Calculated properties

Task: estimate the r²SCAN result for rhombohedral lutetium oxide (R-3c) (temperature: 300).
Answer: lattice thermal conductivity along c at 300 K by the Boltzmann equation in r2SCAN 15.25 W/(m K)
In experiments on Lu2O3 (bixbyite, Ia-3), the thermal conductivity is 12.5 W/(m K) (298 K).

Task: estimate the HSE06, with a core hole result for hexagonal Sn3W2O9 (P63/m) (element: O).
Answer: range of the O 1s binding energies over the sites in HSE06 0.53 eV

Task: estimate the r2SCAN+rVV10 result for Ba2Zn2TiN4 (P42/mcm).
Answer: net moment 0.00 μB/atom

Q: What does strained cells' levels (r2SCAN, without spin-orbit coupling) give for tetragonal ordered InSb0.5P0.5 (I-42d)?
A: The electrons' deformation potential is 6.9 eV.

Q: What does Boltzmann equation in r2SCAN give for rhombohedral ordered Cd0.5Zn0.5Te (R3m) (temperature: 300)?
A: The mean lattice thermal conductivity at 300 K by the Boltzmann equation in r2SCAN is 5.25 W/(m K), the lattice thermal conductivity in its worst direction at 300 K by the Boltzmann equation in r2SCAN is 5.05 W/(m K), the ratio of the best direction's lattice thermal conductivity to the worst's at 300 K by the Boltzmann equation in r2SCAN is 1.06, the mean width of the phonons, as a share of their frequency, at 300 K by the Boltzmann equation in r2SCAN is 1.60 % and the share of the lattice thermal conductivity that is tunnelling between modes at 300 K by the Boltzmann equation in r2SCAN is 1.08 %.
Experiment gives Cd0.5Zn0.5Te (alloy, F-43m) a thermal conductivity of 2.473 W/(m K) (295 K, photopyroelectric diffusivity and effusivity).

Task: estimate the r²SCAN result for tetragonal Mo2Tc5Ge2 (I4/mmm).
Answer: shear modulus 107 GPa and Young's modulus 284 GPa

Q: What does r²SCAN give for the (0001) rhombohedral Ti3C2O2 surface (R-3m)?
A: The work function is 5.89 eV.

Q: What does r²SCAN give for trigonal ordered TiSe0.5S1.5 (P-3m1)?
A: The bulk modulus is 29 GPa.

Task: estimate the r²SCAN result for rhombohedral Mg2AlNbO6 (R3).
Answer: energy of formation -3.04 eV/atom

Task: estimate the r²SCAN result for the (001) surface of Cu2AuVSe4 (P-42m).
Answer: ionization energy 4.73 eV

Q: What does r2SCAN+rVV10 give for CaHf3S6 (R-3)?
A: The volume is 22.8 Å³/atom.

Q: What does r²SCAN give for hexagonal PtBe4Al (P-6m2)?
A: The phonon-limited resistivity at 300 K is 64.9 μΩ cm.